* orthorhombic silicon diselenide [Ibam], neutral Si monovacancy (V_Si), +1.5% biaxial (100) strain, 36-atom supercell, Se-rich conditions: PBEsol+D3(BJ) (remark: doubtful: it includes the strain energy of another functional's geometry) formation energy 2.54 eV
* BaSr2Ti3O9 [P3m1]: GGA-PBE hole mass (harmonic mean over directions) 1.351 m_e, energy of mixing from BaTiO3 and SrTiO3 in the R3m structure 5.904 meV/atom
* ordered W0.5Mo0.5N [P63/mmc], neutral O interstitial (O_i), cell size N_atoms = 32: GGA-PBEsol density of states within about 0.4 eV of the Fermi level 0.341 states/eV per atom
* B2NP [R3m], neutral B-on-N antisite defect (B_N), cell size N_atoms = 28: GGA-PBEsol calculated widest gap near the Fermi level 0.296 eV, calculated gap between filled and empty levels 0.000 eV
* Rh [Fm-3m]: GGA-PBE Poisson's ratio (Hill average) 0.252, longitudinal speed of sound in a polycrystal 6.257 km/s, transverse speed of sound in a polycrystal 3.604 km/s, elastic Debye temperature 491.9 K [experimental value: Poisson's ratio 0.26 (fcc, 298 K, annealed), longitudinal speed of sound 6190 m/s, or 6.19 km/s, transverse speed of sound 3.64 km/s (polycrystal), Debye temperature 480 K (0 K)]
* In2AlP2Sb [I-4m2]: HSE06+D3(BJ) calculated widest gap near the Fermi level 1.233 eV, calculated gap between filled and empty levels 1.233 eV
* schiavinatoite (BNbO4), neutral O monovacancy (V_O), cell size N_atoms = 36: HSE06@PBE calculated widest gap near the Fermi level 2.984 eV, calculated gap between filled and empty levels 1.021 eV
* sodium yttrium fluoride (NaYF4) [R-3m], (11-20) slab, film 7.7 angstroms in thickness: r²SCAN ionization potential 7.82 eV
* In3AsSb2 [Cmc21]: r²SCAN density of states within about 0.4 eV of the Fermi level 0.312 states/eV per atom
* Nb3W3C5 [Cm]: GGA-PBEsol lattice constant a 5.379 Å, lattice constant b 9.335 Å, lattice constant c 5.336 Å, density 11.74 g/cm³, mean distance to the nearest neighbour 2.113 Å, β of the conventional cell 109.9 °
* ordered Si0.5Sn0.5 [R3m]: PBE+D3 calculated widest gap near the Fermi level 0.395 eV, calculated gap between filled and empty levels 0.395 eV
* Bi4AsTe3SeBr [Cm]: PBE+D3 calculated band gap 0.17 eV
* PdNiSi [P31m], Ge substitutional on Si (Ge_Si) (next to 6 Ni and 3 Pd), sublattice concentration 1/9: rev-vdW-DF2 density of states within about 0.4 eV of the Fermi level 0.286 states/eV per atom
* ordered Mg0.5Zn0.5O [Pmmm], Au substitutional on Mg (Au_Mg) (site 1 of 2), sublattice concentration 1/12: GGA-PBEsol lattice constant a 3.043 Å, lattice constant b 4.241 Å, lattice constant c 9.078 Å, mean distance from the doped site to its 6 nearest neighbours 2.282 Å, change in volume per atom 2.222 %
* Co5Pt4Pd [P4/mmm]: GGA-PBEsol lattice constant a 2.650 Å, lattice constant c 18.32 Å
* CaCuF4 [I4/mcm], neutral F monovacancy (V_F), cell size N_atoms = 24: GGA-PBE net spin moment of the cell 3 μB, largest spin moment on one atom 0.655 μB